{"compound": "Zn₂SeTe", "space_group": "P3m1, No. 156", "system": "-3.6% axial strain in the [0001] direction", "method": "GLLB-SC", "electron effective mass m* [mₑ]": 0.13}
{"compound": "Al₄TeSe₂S", "system": "isolated sheet, in-plane uniaxial ε = +4%, ⊥ shortest lattice translation", "method": "PBE+D3(BJ)", "hole effective mass (harmonic mean over directions) [mₑ]": 0.237, "energy relative to the unstrained structure [meV atom⁻¹]": 10.21, "uniaxial membrane stress (negative in compression) [N/m]": 2.611}
{"compound": "LiAuSn₂", "space_group": "P3̄m1, No. 164", "method": "TPSS", "atomic volume [A^3/atom]": 22.6}
{"compound": "Al₃P₂As", "space_group": "P3m1, No. 156", "system": "at the lattice parameters of Ga₃P₂As", "method": "GW (G0W0@PBE)", "calculated E_g [eV]": 1.96}
{"compound": "Ti4NiCu3Al4", "space_group": "Pm", "system": "+1.5% biaxial strain in the (001) plane", "method": "LDA", "net magnetization [μB/atom]": 0.16}
{"compound": "silicon carbide", "space_group": "R3̄m, No. 166", "measured": "SiC (6H, P63mc): band gap 3.0 eV (indirect)", "method": "PBE", "calculated E_g [eV]": 0.43}
{"compound": "La2Y2N3F3", "space_group": "Pm", "method": "r2SCAN", "lattice parameter a [Å]": 6.115, "b-axis length [Å]": 3.756, "length of lattice vector c [Å]": 7.045, "ρ_calc [g/cm^3]": 5.696, "nearest-neighbor distance averaged over all atoms [Å]": 2.348, "conventional-cell β [°]": 91.78}
{"compound": "NbRh", "space_group": "P4/mmm, No. 123", "measured": "volume 15.38 Å³/atom (diffraction)", "method": "PBE", "atomic volume [A^3/atom]": 15.9}